First-principles data

According to PET-OMat-S (machine-learned potential), Ag2Te2Se [C2/m, monoclinic] has an enthalpy of formation of 0.01 eV atom⁻¹. According to DD-r2SCANH, cadmium monosulfide (CdS) [R3m, rhombohedral] has a theoretical largest energy gap near the Fermi level of 2.699 eV and a theoretical highest occupied to lowest unoccupied eigenvalue gap of 2.699 eV. In experiments on CdS (phase not stated), the band gap is 2.42 eV (direct, bulk). According to MACE-MPA-0 (machine-learned potential), TaPd (110) [P4/nmm, tetragonal] (7.0 Å film) has a surface formation energy of 1.93 J m⁻². According to LAK, an Au substitutional on Ti in cubic strontium titanium trioxide (12.5% Au) (remark: doubtful) has a total spin magnetic moment of the cell of 0.407 Bohr magnetons and a maximum spin magnetic moment on a single atom of 0.201 Bohr magnetons. According to r2SCAN+rVV10, Ni2In3 [P-3m1, trigonal] (remark: doubtful: it includes the strain energy of another functional's geometry) has an enthalpy of formation of -0.23 eV atom⁻¹. When it is measured, the formation enthalpy is -104 kJ/mol (at 298 K). At the HSE06+D3(BJ) level, a neutral Br vacancy (site 1 of 3) in NbTeBr3 [P2/c, monoclinic] (40-atom cell) shows a theoretical largest energy gap near the Fermi level of 1.150 eV, a theoretical highest occupied to lowest unoccupied eigenvalue gap of 1.150 eV, a total spin magnetic moment of the cell of 1 Bohr magnetons and a maximum spin magnetic moment on a single atom of 0.824 Bohr magnetons. According to rMS-RPBEl, Nb3Au2 [I4/mmm] has an average DOS within approximately ±0.4 eV of the Fermi level of 0.639 states/eV per atom. According to r2SCAN+SOC, IrPTe (001) [Pbca, orthorhombic] (12.2 Å film) has an E_vac − E_VBM of 5.02 eV. At the r2SCAN level, a neutral Fe vacancy (site 2 of 4) in MgSc3Fe8 [R3m, rhombohedral] (36-atom cell, from the pure elements) (remark: doubtful: it includes the strain energy of another functional's geometry) shows a ΔEf of 2.30 eV. According to PBEsol, a neutral Ti vacancy in Ti2V3Fe [R-3m, rhombohedral] (24-atom cell, from the pure elements) has a ΔEf of 4.93 eV. According to r2SCAN+rVV10, AgRh3NiPt4 [Fmm2, orthorhombic] (remark: doubtful: it includes the strain energy of another functional's geometry) has an enthalpy of formation of 0.04 eV atom⁻¹. At the HSE06 level, a Ge substitutional on Ga (site 2 of 4) in CdGa4P4S [Cm, monoclinic] (1 in 12) shows a theoretical largest energy gap near the Fermi level of 1.915 eV and a theoretical highest occupied to lowest unoccupied eigenvalue gap of 0.000 eV.